At the AM05 level, In4Ga3AlN8 in Pm shows an E_form of -0.41 eV per atom.
According to r2SCAN, Zn in I-43d has an atomic volume of 15.3 A^3/atom. Experiment gives Zn (P63/mmc) a volume of 15.21 Å³/atom (diffraction).
At the HSE06@PBE level, ordered InTe0.25Se0.375S0.375 in #156 shows a calculated energy band gap of 0.71 eV.
At the PBE level, ordered Mo0.5W0.5Sb in #164 shows a max. atomic spin moment m_s of 0.314 μB.
At the LDA level, Pd2Au in #71 (+2.25% shear strain between [100] and [010]) shows a calculated energy band gap of 0.00 eV.
At the HSE06@PBE level, rorisite (CaFCl) (at 10 GPa) shows a calculated direct band gap of 7.045 eV.
At the WC level, SrAg4PBi in #160 shows an average DOS within approximately ±0.2 eV of the Fermi level of 0.195 states/eV per atom.
At the PBEsol level, LaFeO3 (lanthanum iron oxide) in #156 shows a density ρ of 6.107 g/cm³, an average nearest-neighbour interatomic distance of 2.111 Å, an a-axis length of 3.675 Å, a unit cell dimension c of 5.643 Å and an avg. NN distance at the Fe site (4 neighbors) of 2.052 Å. Measurements on LaFeO3 (orthorhombic perovskite, Pbnm, Pnma) find a density of 6.705 g/cm³ (powder, XRD Rietveld refinement).
At the PBE0 level, LuScO3 in R3m shows a calculated direct band gap of 5.998 eV.
At the PBE+D3(BJ) level, WSSe in #187 (on the lattice of ReSSe) shows an average nearest-neighbour interatomic distance of 2.460 Å and an avg. NN distance at the W site (6 neighbors) of 2.460 Å.
At the PBE+D3(BJ) level, BiTaF8 in #65 (at 1.5 GPa) (remark: doubtful) shows a hole eff. mass (directional harmonic avg.) of 1.246 m0.
According to r2SCAN, MoZn3 in #221 has an average DOS within approximately ±0.2 eV of the Fermi level of 0.215 states/eV per atom, a Hill shear modulus of 88.06 GPa, a VRH Young's modulus of 221.8 GPa, a C11 of 245.4 GPa, a C12 of 107.8 GPa and a C44 of 103.9 GPa.